Calculated properties

Calculations on NiHf2N2 [I4/mmm] with r²SCAN yield a volume of 11.7 Å³/atom. With DD-RSH-CAM with spin-orbit coupling, we obtain for Tl2HfCl6 [Fm-3m] a computed band gap of 6.09 eV. Calculations on RbNi2F6 [Fd-3m] with r2SCAN+U yield a largest atomic moment of 1.45 μB, a magnetisation of 0.27 T, a size of the spin polarisation at Fermi level of 100 % and a lead of parallel spins over the best other order of 21 meV per magnetic atom. With r2SCAN+D4, we obtain for Te2SO7 [Pmn2_1] a net magnetic moment of 0.00 μB/atom. With GGA-PBE, we obtain for Fe3Rh [Pm-3n] a formation energy of 0.01 eV/atom. Calculations on DyCrB4 [Pbam] with GGA-PBEsol yield a density of 7.50 g/cm³. With r²SCAN, we obtain for BaFeCoAs2 [I-4m2] a volume of 20.8 Å³/atom. With r²SCAN, we obtain for Rb2In2H3 [C2/m] a formation energy of -0.23 eV/atom. With HSE, we obtain for LaSbOSe2 [P2_1/m] a computed least direct gap of 0.28 eV and a density of 5.78 g/cm³. As measured, LaSbOSe2 (P4/nmm) has a band gap of 1.0 eV (powder, diffuse reflectance). Calculations on NaLiO [Pnma] with r²SCAN yield a volume of 9.7 Å³/atom. With r²SCAN, we obtain for RbCuSe [P6_3/mmc] an electronic permittivity by r2SCAN of 6.71. Calculations on HfPd [P4/mmm] with r²SCAN yield a density of 12.96 g/cm³, a cohesive energy of 5.86 eV/atom and a states at Fermi level of 0.652 per eV per atom. Calculations on RbIn3Te4 [P4/mcc] with r2SCAN+rVV10 yield a computed least direct gap of 1.21 eV. Calculations on CsAg3Se2 [C2/m] with r2SCAN+rVV10 yield a shear modulus of 14 GPa and a Young's modulus of 38 GPa. Calculations on MgInAlTe4 [I-4] with r2SCAN+rVV10 yield a computed band gap of 1.86 eV. Calculations on NaBTeO5 [Cc] with r²SCAN yield a density of 4.94 g/cm³ and a cohesive energy of 4.66 eV/atom. Calculations on GaCr3S6 [R3] with r²SCAN yield a volume of 17.4 Å³/atom. With r²SCAN, we obtain for K2CO3 [Pmmn] a volume of 17.5 Å³/atom. In the lab, K2CO3 (P21/c) shows a volume of 15.66 Å³/atom (diffraction). Calculations on BN [F-43m] with r2SCANh yield a volume of 5.8 Å³/atom. Experiment gives it a volume of 5.91 Å³/atom (diffraction). With r²SCAN, we obtain for Ca6Sn2Ge [P-62m] a volume of 30.8 Å³/atom. Calculations on Mn5AlTe8 [P3m1] with r2SCAN+rVV10 yield a largest atomic moment of 4.37 μB, a magnetisation of 0.00 T and a lead of parallel spins over the best other order of -141 meV per magnetic atom. Calculations on LaPtBi [P6_3mc] with r²SCAN yield a density of 11.30 g/cm³, an energy above competing phases of 82 meV/atom, a cohesive energy of 5.05 eV/atom and a states at Fermi level of 0.13 per eV per atom. With GGA-PBE, we obtain for Ta2Ir5Cu [P4/mmm] a volume of 14.9 Å³/atom. Calculations on Lu3CuO5 [R3m] with r²SCAN yield a net magnetic moment of 0.00 μB/atom.